GaBP2 (No. 156) | r²SCAN (remark: without LO-TO splitting) | top zone-centre optical mode 741 cm⁻¹
CuLa2LiO2S2 (No. 115), (100) plane strained biaxially by +1.6% | r²SCAN (remark: without LO-TO splitting) | top zone-centre optical mode 480 cm⁻¹
hexagonal CoMnGe (No. 194) | HSEsol (remark: without LO-TO splitting) | top zone-centre optical mode 294 cm⁻¹
SiGe3O8 (No. 10) | r²SCAN (remark: without LO-TO splitting) | top zone-centre optical mode 894 cm⁻¹
ScPt5Si (P4/mmm) | PET-MAD-S 1.6 (machine-learned potential) (remark: without LO-TO splitting) | top zone-centre optical mode 362 cm⁻¹
NiRuMo2 (No. 123) | PET-OMAD-S (machine-learned potential) (remark: without LO-TO splitting) | top zone-centre optical mode 223 cm⁻¹
GeSi2 (No. 74), under 6 GPa | r²SCAN (remark: without LO-TO splitting) | top zone-centre optical mode 538 cm⁻¹
TiWCoCu (Pmmm), +1% uniaxial strain along [001] | r²SCAN (remark: without LO-TO splitting) | top zone-centre optical mode 333 cm⁻¹
TiRhAg2 (I4/mmm), at 1.5 GPa | HSE06 (remark: without LO-TO splitting) | top zone-centre optical mode 237 cm⁻¹
Ga2SrSe2Te2 (No. 66) | r²SCAN (remark: without LO-TO splitting) | top zone-centre optical mode 266 cm⁻¹
Sn3PtBa (No. 107) | MACE-MPA-0 (machine-learned potential) (remark: without LO-TO splitting) | top zone-centre optical mode 166 cm⁻¹
cesium hexafluorobromate (No. 166), (11-20) plane strained biaxially by +2.25% | PET-OMat-S+D3(BJ) (machine-learned potential) (remark: without LO-TO splitting) | top zone-centre optical mode 534 cm⁻¹; vs experimental value: unstrained CsBrF6 (R-3): highest zone-centre phonon 562 cm⁻¹ (powder, Raman)
Ba3Mg2As4 (C2/m) | PET-OMAD-S+D3(BJ) (machine-learned potential) (remark: without LO-TO splitting) | top zone-centre optical mode 271 cm⁻¹
Pt2ZrLaGe2 (No. 164) | HSE06 (remark: without LO-TO splitting) | top zone-centre optical mode 222 cm⁻¹
WC-type zirconium monosulfide, (10-10) plane strained biaxially by +2% | HSE06 (remark: without LO-TO splitting) | top zone-centre optical mode 322 cm⁻¹
GaZnCa2 (No. 225) | HSE06 (remark: without LO-TO splitting) | top zone-centre optical mode 193 cm⁻¹
AgAlO2 (P63/mmc), -0.75% biaxial strain in the (11-20) plane | PBEsol (remark: without LO-TO splitting) | top zone-centre optical mode 793 cm⁻¹; vs experimental value: unstrained AgAlO2 (3-layer polytype, R-3m): highest zone-centre phonon 711 cm⁻¹ (powder, Raman)
In4SeS3 (No. 8) | MACE-MPA-0+D3(BJ) (machine-learned potential) (remark: without LO-TO splitting) | top zone-centre optical mode 297 cm⁻¹
GeSb2S4 (No. 166), (0001) plane strained biaxially by -3% | rVV10 (remark: without LO-TO splitting) | top zone-centre optical mode 292 cm⁻¹
chalcopyrite magnesium silicon nitride | PET-MAD-S 1.6 (machine-learned potential) (remark: without LO-TO splitting) | top zone-centre optical mode 879 cm⁻¹; vs experimental value: MgSiN2 (wurtzite-derived orthorhombic, Pna21): highest zone-centre phonon 1026 cm⁻¹ (powder, Raman)
CsRbLiGaH6 (P3m1) | PBEsol (remark: without LO-TO splitting) | top zone-centre optical mode 1403 cm⁻¹
La6As3P (No. 8), +1.5% strain along the [100] axis, no transverse cell relaxation | PBEsol (remark: without LO-TO splitting) | top zone-centre optical mode 250 cm⁻¹
CaNi3ZnAl (P2/m) | MACE-MPA-0 (machine-learned potential) (remark: without LO-TO splitting) | top zone-centre optical mode 322 cm⁻¹
W3V2Zr2 (No. 166) | SevenNet-0 (machine-learned potential) (remark: without LO-TO splitting) | top zone-centre optical mode 245 cm⁻¹